First-principles data

tetragonal Al₈NP₇ [P4̄m2, tetragonal] (under 6 GPa) was studied in GGA-PBEsol, where its volume equals 17.8 Å³/atom.
Within r2SCAN meta-GGA, orthorhombic cobalt monoboride (CoB) [Cmcm, orthorhombic] is found to have a volume of 7.6 Å³/atom. Experimentally, CoB (Pnma) has a volume of 7.86 Å³/atom (diffraction).
Within PET-OMat-S (machine-learned potential), monoclinic HgMn₂MgTe₄ [Pm, monoclinic] (remark: not the ground state) is found to have a volume of 33.8 Å³/atom.
HfTi2Ir9 [P-3m1] was studied in r2SCAN meta-GGA, where its volume equals 14.7 Å³/atom.
Within GGA-PBEsol, rhombohedral AlLuLa₂S₆ [R3, rhombohedral] is found to have a volume of 22.4 Å³/atom.
Within r2SCAN+D3(BJ)-ATM, orthorhombic Rb₄CsI₄Cl [Immm, orthorhombic] is found to have a volume of 47.8 Å³/atom.
Within GGA-PBEsol, Zn2GaAl [C2/m] is found to have a volume of 15.4 Å³/atom.
scheelite-type BaMoO4 [I41/a] was studied in PET-OMat-S (machine-learned potential), where its volume equals 17.4 Å³/atom. Measurements on it find a volume of 16.67 Å³/atom (298 K, diffraction).
Within r2SCAN+SOC, orthorhombic Al₂PtRh [Cmmm, orthorhombic] is found to have a volume of 13.8 Å³/atom.
Within MS1, Cs3KH4 [Pm-3m] is found to have a volume of 31.6 Å³/atom.
Ba2TaO4 [I4/mmm] was studied in r2SCAN meta-GGA, where its volume equals 16.0 Å³/atom.
orthorhombic GaPd₂Al [Cmcm, orthorhombic] was studied in r2SCAN+SOC, where its volume equals 14.3 Å³/atom.
Within r2SCAN+rVV10+SOC, orthorhombic Ga₄Zn₂InMgBa₂ [C222, orthorhombic] ((001) in-plane biaxial strain of -1%) is found to have a volume of 23.0 Å³/atom.
Within GGA-PBEsol, tetragonal NaAg₂AsSe₄ [I4̄, tetragonal] is found to have a volume of 26.6 Å³/atom.
Within PBE0, rhombohedral AlScN₂ [R3̄m, rhombohedral] is found to have a volume of 9.8 Å³/atom.
Within r2SCAN+SOC, Nb3Mo3AgAl [R3] is found to have a volume of 16.5 Å³/atom.